First-principles data

SevenNet-0+D3(BJ) (machine-learned potential) run on CdI2-type magnesium bromide finished: volume = 27 Å³/atom
MACE-MPA-0 (machine-learned potential) run on cubic GeK2MgO4 (No. 216) finished: volume = 19 Å³/atom
LDA run on hexagonal AlCTiW (No. 187), P-6m2 order with 0% unlike pairs finished: volume = 13 Å³/atom
rev-vdW-DF2 run on trigonal C3Ge3Hf4Sn2 (No. 156) finished: volume = 20 Å³/atom
PBE+D3(BJ) run on rhombohedral AsGePPb (No. 160), at 4 GPa finished: volume = 26 Å³/atom
PBE+D3(BJ) run on monoclinic GaSbSe2Te (No. 6), +3% uniaxial strain along [100] finished: volume = 26 Å³/atom
MACE-MPA-0 (machine-learned potential) run on rhombohedral GeSi7 (No. 160) finished: volume = 21 Å³/atom
PBEsol run on tetragonal LuO6Sr2V (No. 123) finished: volume = 13 Å³/atom
PBE+D3(BJ) run on cubic indium monosulfide (InS) (No. 225) finished: volume = 22 Å³/atom; vs experiment: InS (Pnnm): volume = 23.29 Å³/atom (diffraction)
PBEsol run on rhombohedral Al3O6Sc (No. 146) finished: volume = 9 Å³/atom
PBEsol run on purple plague (AuAl2), at 12 GPa finished: volume = 17 Å³/atom; vs experiment: AuAl2 (Fm-3m) at ambient pressure: volume = 18.00 Å³/atom (diffraction)
rev-vdW-DF2 run on BN (F-43m) finished: volume = 6 Å³/atom; vs experiment: volume = 5.91 Å³/atom (diffraction)
PET-OMAD-S (machine-learned potential) run on Ca3Zn4Sb4 (Immm) finished: volume = 24 Å³/atom
PBEsol run on orthorhombic Co4Fe5Ni (No. 65), +0.8% biaxial strain in the (001) plane finished: volume = 11 Å³/atom
PBEsol run on monoclinic Al3GaMg2O8 (No. 8), -2.4% uniaxial strain along [010] finished: volume = 10 Å³/atom
AM05 run on orthorhombic GeO4Sn (No. 65), +1% uniaxial strain along [100] finished: volume = 11 Å³/atom